Computed values

Q: What does PBEsol give for Mn3HgS3Te [Pmm2, #25] (on the lattice of Mg3HgS3Te)?
A: The softest optical mode frequency at q = 0 (negative if unstable) is 27.11 cm-1.

Task: estimate the r2SCAN result for AlB2-type hafnium diboride (+3% uniaxial strain along [11-20], other dimensions held) (remark: without LO-TO splitting).
Answer: top zone-centre optical mode 796 cm-1

Q: What does PBEsol give for ScAl2CNO [R-3m, #166] (-3% uniaxial strain along [11-20])?
A: The softest optical mode frequency at q = 0 (negative if unstable) is 107.6 cm-1.

Q: What does optPBE-vdW give for aluminum arsenide (AlAs) [P42/mnm, #136] (-3.6% uniaxial strain along [110])?
A: The volume is 24.5 Å³/atom.
Experimentally, unstrained AlAs (F-43m) has a volume of 22.67 Å³/atom (diffraction).

Task: estimate the LDA result for TaGaAl2 [I4/mmm].
Answer: E_form -0.33 eV/atom

Q: What does PBEsol give for Hf2ZnCd [P4/mmm]?
A: The bulk modulus K is 113 GPa.

Task: estimate the r2SCAN+D3(BJ)-ATM result for Na2LaSbTe4 [P2/m].
Answer: mean electronic dielectric constant ε∞ 9.310 and orientationally averaged refractive index in the long-wavelength limit 3.051

Q: What does MACE-MPA-0 (machine-learned potential) give for α-bismuth ferrite (-3% biaxial strain in the (0001) plane, other dimensions held)?
A: The ΔE vs. the undeformed cell is 23.75 meV/atom and the ⟨σ∥⟩ (tension positive) is -9.881 GPa.